## thallium silver indium telluride (Tl2Ag3InTe4) in P-3m1
r2SCAN+rVV10 results
average volume per atom: 30 Å³/atom

## intermetallic MnFe5Pt2 in P-4m2
r2SCAN meta-GGA results
net spin moment: 2.4 μB/atom

## Ba2H2Se in I4/mmm
a learned potential, on a structure that the potential relaxed and DFT didn't results
MLIP-relaxed volume (no DFT relaxation): 23.53 Å³/atom
MLFF formation energy E_form of the MLFF-optimised structure without DFT re-optimisation: -1.296 eV per atom
ML-potential decomposition energy (negative if stable, structure relaxed by the potential and not by DFT): 33 meV/atom

## AuIF8 in P-1
r2SCAN+D4 results
average volume per atom: 15 Å³/atom

## PtTeCl in P-1, without spin polarization
r2SCAN+D4 results
mass density: 7.84 g/cm³

## Gd2Co7-type La2Co7, u: 6.6, double counting: fixed, kelvin: 600
PBEsol+DMFT at 600 K with U = 6.6 eV and a fixed double counting results
relative DMFT spectral weight of the magnetic ions at the poorer gap edge (taken as 0 for no gap or a gap set by a wide band): 0.0 %

## manganese platinum silicide (MnPtSi) in Pnma
r2SCAN meta-GGA results
net spin moment: 1.2 μB/atom
expt.: saturation moment per atom = 1 μB (orthorhombic TiNiSi-type, in a saturating field, 2 K, pulsed-field magnetisation up to 600 kOe)

## ScCo2 in Fd-3m, no spin
DFT (PBE) results
E_f: -0.3 eV per atom
expt.: ScCo2 (Fd-3m): formation enthalpy = -97.5 kJ/mol (give or take 0.022, by direct synthesis calorimetry)